DFT results

When Dy₂AsSe (space group Pmmn, orthorhombic) is calculated with r2SCAN+rVV10, the volume is 23.8 A^3/atom.
When HfSnF₆ (space group Fm3̄m, cubic) is calculated with r2SCAN0, the volume is 21.2 A^3/atom.
When YCrOSe₂ (space group C2/m, monoclinic) is calculated with DFT (r2SCAN), the volume is 17.6 A^3/atom.
We ran HSE06+D3 on Y2CI2 (space group R-3m) and found that its volume is 25.5 A^3/atom.
When ScSe₂ (space group C2/m, monoclinic) is calculated with DFT (r2SCAN), the volume is 23.1 A^3/atom.
We ran r2SCAN+rVV10 on orthorhombic Sr₂Ge (space group Pnma, orthorhombic) and found that its volume is 33.1 A^3/atom. Experiment gives it a volume of 33.67 Å³/atom (diffraction).
We ran DFT (r2SCAN) on PtHf12Sn3O32 (space group C2) and found that its volume is 12.1 A^3/atom.
We ran r2SCAN+rVV10 on ordered Mg₀.₇₅Cd₀.₂₅Se (space group Pmn2₁, orthorhombic) and found that its volume is 26.6 A^3/atom.
When DyMg₅Sb₄ (space group P3̄m1, trigonal) is calculated with DFT (r2SCAN), the volume is 26.6 A^3/atom.
We ran DFT (r2SCAN) on Pr₃RuSi₃ (space group C2/m, monoclinic) and found that its volume is 22.9 A^3/atom.
When PbFe₂(AsO₄)₂(OH)₂ (space group Cc, monoclinic) is calculated with r2SCAN+U, the volume is 11.6 A^3/atom. As measured, PbFe2(AsO4)2(OH)2 (C2/m) has a volume of 11.50 Å³/atom (diffraction).
When CuPtSbS₂ (space group Pnma, orthorhombic) is calculated with r2SCAN+rVV10, the volume is 19.3 A^3/atom.
We ran DFT (r2SCAN) on Mg2WPd9 (space group P4/mmm) and found that its volume is 15.1 A^3/atom.
When Ti₅₃PdC₂₇N₂₇ (space group P1, triclinic) is calculated with DFT (r2SCAN), the volume is 9.8 A^3/atom.
When Mg₃O(OH)₄ (space group P3̄m1, trigonal) is calculated with r2SCAN+rVV10, the volume is 8.2 A^3/atom.
We ran DFT (r2SCAN) on Cd31MnSe32 (space group P-1) and found that its volume is 23.0 A^3/atom.
We ran DFT (r2SCAN) on ZrGa2-type TiAl₂ and found that its volume is 15.7 A^3/atom. When it is measured, the volume is 16.09 Å³/atom (diffraction).
When Ag₂HgSnSe₂S₂ (space group Pc, monoclinic) is calculated with hybrid DFT (HSE06), the volume is 26.7 A^3/atom.
We ran r2SCAN+rVV10 on Ba₂MgZr₃O₉ (space group P4/mmm, tetragonal) and found that its volume is 14.3 A^3/atom.
When wurtzite MgTe (space group P6₃mc, hexagonal) is calculated with DFT (r2SCAN), the volume is 33.8 A^3/atom. In the lab, it shows a volume of 33.00 Å³/atom (diffraction).
When B20 PtAl (space group P213) is calculated with DFT (r2SCAN), the volume is 14.5 A^3/atom.
We ran hybrid DFT (HSE06) on SrCuF₄ (space group I4/mcm, tetragonal) and found that its volume is 14.4 A^3/atom. Experimentally, it has a volume of 14.16 Å³/atom (diffraction).
We ran r2SCAN+rVV10 on HoIn₁₅Sb₁₆ (space group Cm, monoclinic) and found that its volume is 35.1 A^3/atom.
When HfNbB₂ (space group Amm2, orthorhombic) is calculated with DFT (LDA), the volume is 11.7 A^3/atom.